Compound & Symmetry & System & Functional & Remark & Result & experimental value \\
\hline
Nb3Mn2Ru & P4/mmm & W substituting for Nb (next to 8 Mn and 6 Nb), 1 in 12 & DFT (PBEsol) & - & substitution energy 0.62 eV & - \\
Ruddlesden-Popper barium orthostannate & - & Zr at the Sn position (ZrSn), 1 in 5 & HSE06 hybrid DFT & - & calculated largest energy gap near the Fermi level 4.790 eV; calculated E_LUMO − E_HOMO 4.790 eV & - \\
HgGeSb2(110) surface & I-42d & 4.5 Å film & DFT-LDA & - & EA 4.44 eV & - \\
Lu3Te2SeH3 & R32 & - & r2SCAN+rVV10 & doubtful & conduction-band effective mass 0.23 m_0 & - \\
Nb2WS4Se2 & - & P at the Se position (PSe) in a sheet, 1 in 8 & DFT-LDA & doubtful & vacuum work function 6.18 eV & - \\
HgGaAlTe4 & I-4 & Ge substituting for Al, 1 in 5 & r2SCAN+D3(BJ)-ATM & - & calculated largest energy gap near the Fermi level 0.725 eV; calculated E_LUMO − E_HOMO 0.117 eV & - \\
In3GaP3As & Amm2 & neutral P vacancy (next to 4 In), 32-atom cell & HSE06 hybrid DFT & doubtful: a missing or small moment may come from starting with too little spin, or none & calculated largest energy gap near the Fermi level 0.922 eV; net spin magnetic moment per cell 0.000 Bohr magnetons; largest local spin magnetic moment μ_spin 0.000 Bohr magnetons & - \\
lanthanum manganese germanide LaMnGe & P4/nmm & neutral antisite Mn on the La sublattice (MnLa), 24-atom cell & DFT-LDA & - & mean density of states in a window of roughly ±0.4 eV centred on E_F 1.012 states/eV per atom; degree of spin polarisation around E_F -28.51 %; net spin magnetic moment per cell 19.76 Bohr magnetons; largest local spin magnetic moment μ_spin 3.718 Bohr magnetons & - \\
BiSbSSe2 & Pm & - & rVV10 & doubtful: the gap is so narrow that the bands may be inverted & directionally averaged hole effective mass (harmonic mean) 0.494 m_0 & - \\
tin silicide Sn2Si5 & C2/m & neutral Si vacancy (VSi) (site 2 of 5), 42-atom cell, Sn-rich & MACE-MPA-0 (machine-learned potential) & - & energy of formation 0.92 eV & - \\
titanium rhodium sulfide Ti2RhS4 & C2/m & - & PET-MAD-S 1.6 (machine-learned potential) & - & G_H 54.57 GPa; Young's modulus E in the Hill approximation 137.9 GPa; Poisson's ratio from the Hill-averaged bulk and shear moduli 0.264; longitudinal sound speed in the polycrystalline material 6.022 km/s; S-wave velocity of the polycrystalline material 3.410 km/s; θ_D from elastic constants 443.2 K & - \\
scandium vanadium oxide Sc2V2O7 & C2/m & (010) surface plane, 8.9 Å film & r2SCAN meta-GGA & - & EA 3.30 eV & - \\
lutetium platinum phosphide LuPtP & P-6m2 & (11-20) surface plane, 8.1 Å film & r2SCAN+SOC & - & calculated energy band gap 0.00 eV & - \\
intermetallic PdNiSn4(010) surface & P21/c & 10.4 Å film & DFT-LDA & - & mean density of states in a window of roughly ±0.2 eV centred on E_F 0.392 states/eV per atom & - \\
lanthanum rhenium oxide La2ReO5 & I4/m & (101) surface plane, 9.9 Å film & DFT (PBEsol) & - & vacuum work function 3.22 eV & - \\
potassium gold chloride KAuCl2 & C2/m & (100) surface plane, 12.2 Å film & mBEEF & - & calculated direct band gap 4.135 eV & - \\
Sc2C & P-3m1 & Si substituting for C, 1 in 9 & DFT-LDA & doubtful: it includes the strain energy of another functional's geometry & substitution energy 1.58 eV & - \\
lanthanum fluoride sulfide & P63/mmc & neutral S vacancy (VS), 24-atom cell & DD-r2SCANH & - & calculated largest energy gap near the Fermi level 2.658 eV; calculated E_LUMO − E_HOMO 0.000 eV & undoped LaSF (P4/nmm): optical gap = 2.8 eV (at an unstated temperature) \\
Sb2AsS2 & C2/m & Co at the As position (CoAs), 1 in 6 & rVV10 & - & mean density of states in a window of roughly ±0.4 eV centred on E_F 0.157 states/eV per atom & - \\
K3Cl2I & P-3m1 & - & HSE06 hybrid DFT & - & conduction-band effective mass 0.41 m_0 & - \\
nickel rhodium fluoride NiRhF6 & P312 & - & r2SCAN+rVV10 & - & calculated largest energy gap near the Fermi level 1.606 eV; calculated E_LUMO − E_HOMO 0.166 eV & - \\
intermetallic MnPt5Ni6(010) surface & Cmmm & 16.8 Å film & DFT (PBEsol) & - & average nearest-neighbor distance ⟨d_NN⟩ 2.545 Å; slab thickness between the outermost nuclei 15.00 Å; shortest interatomic distance 2.474 Å & - \\
intermetallic Y3Au4Ga2 & C2/m & - & r2SCAN meta-GGA & - & mean density of states in a window of roughly ±0.2 eV centred on E_F 0.474 states/eV per atom & - \\
In4Sn5 & C2/m & (010) surface, 9.6 Å film & N12 & doubtful: it includes the strain energy of another functional's geometry & surface energy per unit area 0.47 J/m^2 & - \\
scandium rhodium cobalt germanide Sc3RhCo2Ge3 & Amm2 & - & DFT (PBEsol) & - & E_form -0.84 eV/atom & - \\
sodium rhodium sulfide NaRhS2 & P-3m1 & - & r2SCAN meta-GGA & - & unit cell dimension a 3.600 Å; c-axis length 6.336 Å; D_calc 4.436 g/cm³; average nearest-neighbor distance ⟨d_NN⟩ 2.516 Å; shortest interatomic distance 2.401 Å & - \\
manganese zinc carbide Mn2ZnC & - & (11-20) surface slab, about 8 Å thick (on the ordered crystal's own axes), with Fe for the outermost Mn & DFT (PBEsol) & - & calculated energy band gap 0.00 eV & - \\
CaZnPH(11-20) surface & P63mc & 6.0 Å film & DFT (PBEsol) & - & E_vac − E_VBM 4.25 eV & - \\
intermetallic YAuCuIn & - & (110) surface slab, about 10 Å thick, with Cd for the outermost Au & HSE06 hybrid DFT & - & mean density of states in a window of roughly ±0.2 eV centred on E_F 0.444 states/eV per atom & - \\
In5Bi & R32 & neutral In vacancy (next to 3 Bi and 9 In), 24-atom cell, In-rich & DFT-LDA & doubtful: it includes the strain energy of another functional's geometry & energy of formation 0.46 eV & - \\
intermetallic Ta3W2Mo3 & R-3m & - & r2SCAN meta-GGA & - & unit cell dimension a 9.070 Å; c-axis length 5.537 Å & - \\
Cr2Ag2SbS6(010) surface & C2/m & 16.1 Å film & DFT-LDA & - & largest local spin magnetic moment μ_spin 3.002 Bohr magnetons & - \\